| compound | space group | system | theory | mean atomic volume [Å³/atom] | measured |
|---|---|---|---|---|---|
| Ca2MnIrO6 | No. 14 | - | r2SCAN | 11 | - |
| BaTm2NiO5 | No. 71 | - | r²SCAN+U | 13 | volume 13.41 Å³/atom (diffraction) |
| ZrOs$_{2}$Si | No. 225 | spin-restricted | r²SCAN+rVV10 | 15 | - |
| lanthanum monotelluride (LaTe) | No. 194 | - | PBE | 34 | LaTe (Fm-3m): volume 32.91 Å³/atom (diffraction) |
| pyrochlore Nb$_{2}$Hg$_{2}$O$_{7}$ | - | - | r2SCAN | 13 | - |
| iron antimonate (FeSbO$_{4}$) | No. 109 | - | r²SCAN+U | 11 | - |
| aluminum hydroxide (Al(OH)$_{3}$) | No. 161 | spin-restricted | r²SCAN+U+rVV10 | 7 | Al(OH)3 (P21/c): volume 7.39 Å³/atom (diffraction) |
| aluminum arsenite (AlAsO$_{3}$) | No. 62 | - | r²SCAN+rVV10 | 10 | - |